DFT results

Q: What does r²SCAN+rVV10 give for elemental bismuth (Bi) [I$\bar{4}$3d]?
A: The mean atomic volume is 33.9 Å3/atom.
Experiment gives Bi (R-3m) a volume of 34.99 Å³/atom (4 K, diffraction).

Q: What does DFT (r2SCAN) give for Co2O3 [C2/m]?
A: The mean atomic volume is 9.6 Å3/atom.

Q: What does hybrid DFT (HSE06) give for GeO [Pnma]?
A: The calculated E$_{g}$ is 1.85 eV.

Q: What does DFT (r2SCAN) give for BeRbSb [P6$_{3}$/mmc]?
A: The net magnetization is 0.00 μB per atom.

Task: estimate the DFT (r2SCAN) result for CrMoSi$_{4}$ [Cmmm].
Answer: mass per unit volume 5.73 g cm⁻³, cohesive energy E$_{c}$ 4.96 eV atom⁻¹ and density of states at the Fermi level 0.071 per eV per atom

Task: estimate the r²SCAN+rVV10 result for ruthenarsenite (ruthenium monoarsenide).
Answer: heat of formation -0.32 eV atom⁻¹

Q: What does r²SCAN+U give for Cu$_{2}$AcLaO$_{6}$ [R32]?
A: The net magnetization is 0.00 μB per atom.

Q: What does DFT (r2SCAN) give for La$_{2}$SiO$_{4}$ [P2$_{1}$]?
A: The mass per unit volume is 5.45 g cm⁻³, the energy above the convex hull of competing phases is 154 meV/atom, the cohesive energy E$_{c}$ is 6.65 eV atom⁻¹ and the density of states at the Fermi level is 0.10 per eV per atom.

Q: What does DFT (r2SCAN) give for Fe$_{8}$AsS$_{7}$ [P4mm]?
A: The mass per unit volume is 3.93 g cm⁻³, the energy above the convex hull of competing phases is 40 meV/atom, the cohesive energy E$_{c}$ is 4.26 eV atom⁻¹ and the density of states at the Fermi level is 0.53 per eV per atom.

Q: What does r²SCAN+U give for double perovskite Sc$_{2}$MnNiO$_{6}$?
A: The heat of formation is -2.78 eV atom⁻¹.

Task: estimate the r²SCAN+rVV10 result for AgRu$_{2}$P$_{3}$ [Pm].
Answer: net magnetization 0.00 μB per atom

Q: What does r²SCAN+rVV10 give for V$_{2}$ZrS$_{5}$ [C2/m]?
A: The mean atomic volume is 19.1 Å3/atom.

Task: estimate the r²SCAN+U result for CuLiO$_{2}$ [P2$_{1}$/c].
Answer: G 60 GPa and Young's modulus 147 GPa

Task: estimate the DFT (r2SCAN) result for MoSc$_{2}$N$_{4}$ [Fd$\bar{3}$m].
Answer: heat of formation -1.32 eV atom⁻¹

Q: What does r²SCAN+rVV10 give for Sc4As3 [R-3m]?
A: The heat of formation is -1.31 eV atom⁻¹.

Task: estimate the r²SCAN+rVV10 result for As$_{2}$TeS$_{2}$ [C2].
Answer: mass per unit volume 4.29 g cm⁻³, energy above the convex hull of competing phases 22 meV/atom and cohesive energy E$_{c}$ 3.06 eV atom⁻¹